rev-vdW-DF2 gives germanium difluoride [P2₁2₁2₁, no. 19] (+1.5% uniaxial strain along [001]) an a of 4.562 Å, a cell length b of 5.169 Å, a length of lattice vector c of 8.075 Å, a ρ of 3.859 g/cm3, a mean nearest-neighbour (NN) spacing of 1.906 Å and a min. F–1NN distance of 1.898 Å. When GeF2 (P212121) is measured, a = 4.682, b = 5.158, c = 8.312 Å (diffraction, on the paper's own axes). When unstrained GeF2 (orthorhombic, P212121) is measured, the density is 3.64 g/cm³ (298 K).
GGA-PBEsol predicts that gallium aluminum nitride (Ga₂AlN₃) [P3m1, no. 156] (P3m1 order with 17% unlike pairs) has an E − E(P63mc ordering) of -1.040 meV/atom.
GGA-PBEsol gives hafnium zirconium tungsten carbide (Hf₂Zr₂WC₅) [R3̄m, no. 166] (-0.5% biaxial strain in the (0001) plane) a strain perpendicular to the (0001) plane of 0.332 %.
DFT-LDA predicts that scandium aluminum silicide (Sc₃AlSi) [Pm3̄m, no. 221] has a polycrystalline P-wave velocity of 6.801 km s⁻¹, a v_t (polycrystal) of 3.976 km s⁻¹ and a Debye temperature from elastic wave velocities of 460.1 K.